DFT results

Calculations on BeSiS3 [P-42m] with r2SCAN yield a bulk modulus B of 47 GPa. Experiment gives BiI3 (R-3) an electronic permittivity of 6.4 (along c). With r2SCAN, we obtain for rhombohedral bismuth triiodide an electronic part of the relative permittivity (ε$_{el}$) of 5.81. Calculations on Cd$_{4}$InO$_{5}$ [I4/m] (spin-orbit: if heavy) with r2SCAN yield a logarithmic average phonon frequency ω$_{log}$ in r2SCAN, including any spin-orbit correction of 31.2 meV and a product λ⟨ω²⟩ of EPC constant and mean square phonon frequency in r2SCAN, with any SOC correction of 345 meV². Calculations on Mg$_{2}$P$_{2}$Se$_{6}$ [P$\bar{3}$1c] with r²SCAN with the gap of HSE06, with independent particles yield a maximum principal long-wavelength index of refraction of 2.68 and a Wemple–DiDomenico oscillator energy of 5.7 eV.